Formula  Space group  Case  Functional  Volume [Å³/atom]  experimental value
InAu7O4  C2/m  -  DFT (r2SCAN)  19  -
In2SeS  P3m1  P3m1 ordering, 33% unlike pairs  PBE+D3(BJ)  28  -
WMoS3Se  P3m1  -  SevenNet-l3i5+D3(BJ) (machine-learned potential)  18  -
Y2In  P63/mmc  -  DFT (PBEsol)  27  volume = 28.26 Å³/atom (diffraction)